How well do first-principles methods describe CuC32N8F16 (P-1)?

Volume. Calculations give 12.55 Å³/atom with r2SCAN. Measurements give 12.24 Å³/atom (120 K, diffraction).